Ba3SnTa2O9 (barium tin tantalum oxide) [P-3m1] | MACE-MPA-0 (machine-learned potential) | shear modulus (Hill average): 41.26 GPa | Young's modulus (Hill average): 109.7 GPa | elastic constant C11: 183.4 GPa | elastic constant C12: 74.35 GPa | elastic constant C13: 81.05 GPa | elastic constant C33: 133.0 GPa
ScGaAl4N6 (scandium gallium aluminum nitride) [Cm] | PET-OMat-S (machine-learned potential) | shear modulus (Hill average): 97.57 GPa | Young's modulus (Hill average): 247.3 GPa
Sn2CGe [Cm] | PET-OMat-S (machine-learned potential) | shear modulus (Hill average): 34.80 GPa | Young's modulus (Hill average): 88.90 GPa
Sn [Fm-3m] | GFN1-xTB (tight binding) | shear modulus (Hill average): 67.14 GPa | Young's modulus (Hill average): 179.8 GPa | energy relative to the I4/mmm structure: -57.72 meV/atom | Poisson's ratio (Hill average): 0.339 | longitudinal speed of sound in a polycrystal: 5.304 km/s | transverse speed of sound in a polycrystal: 2.615 km/s [measured: Sn (I41/amd): longitudinal speed of sound = 3.32 km/s (polycrystal, 295 K), transverse speed of sound = 1670 m/s (298 K, rolled); Sn (beta (white tin), I41/amd): Poisson's ratio = 0.33; Sn (tetragonal, I41/amd): shear modulus = 18.4 GPa, Young's modulus = 49.9 GPa]
Mo3Co2Ni intermetallic [Cmmm] | PET-OMat-S (machine-learned potential) | shear modulus (Hill average): 103.9 GPa | Young's modulus (Hill average): 272.6 GPa
Au2CuGe3 (gold copper germanide) [P-3m1] | SevenNet-l3i5 (machine-learned potential) | shear modulus (Hill average): 8.33 GPa | Young's modulus (Hill average): 24.19 GPa | elastic constant C11: 87.63 GPa | elastic constant C12: 82.04 GPa | elastic constant C13: 72.21 GPa | elastic constant C33: 144.0 GPa
HfZrNi2Si4 (hafnium zirconium nickel silicide) [Pm] | PET-OMat-S (machine-learned potential) | shear modulus (Hill average): 59.18 GPa | Young's modulus (Hill average): 155.7 GPa
RbSn2AsBr2 [P-6m2] | rev-vdW-DF2 | shear modulus (Hill average): 12.07 GPa | Young's modulus (Hill average): 31.73 GPa | elastic constant C11: 36.90 GPa | elastic constant C12: 23.00 GPa | elastic constant C13: 20.52 GPa | elastic constant C33: 58.33 GPa